Benchmark for In6S7 (P21/m)

Band gap. Measurements give 0.75 eV (intrinsic dark conductivity), 0.93 eV (optical band-edge spectroscopy) and 0.64 eV (single crystal, electrical conductivity and Hall coefficient against temperature). Calculations give 0.32 eV with r²SCAN+rVV10, 0.81 eV with HSE06, 1.43 eV with PBE0, on the r²SCAN structure, 0.08 eV with LDA, 1.07 eV with G₀W₀@r²SCAN, plus r²SCAN's shift by spin-orbit coupling, on the r²SCAN structure, 0.35 eV with PBE, 0.56 eV with revPBE, 1.44 eV with PBE0, 0.65 eV with GLLB-SC, on the r²SCAN structure, 0.94 eV with mTASK, 0.06 eV with PBEsol, 0.95 eV with G₀W₀@PBE, on the r²SCAN structure, 0.46 eV with r2SCAN and 0.82 eV with DD-r²SCANH with spin-orbit coupling.

Volume. Measurements give 22.86 Å³/atom (diffraction). Calculations give 23.52 Å³/atom with HSE06, 23.14 Å³/atom with MS2, 24.17 Å³/atom with rVV10, 23.28 Å³/atom with rev-vdW-DF2, 25.23 Å³/atom with B3LYP, 25.44 Å³/atom with RPBE, 22.57 Å³/atom with PBEsol, 24.13 Å³/atom with PBE, 23.27 Å³/atom with SCAN, 21.8 Å³/atom with LDA, 23.49 Å³/atom with PBE0, 23.43 Å³/atom with r2SCAN, 23.15 Å³/atom with optB86b-vdW and 24.86 Å³/atom with LAK.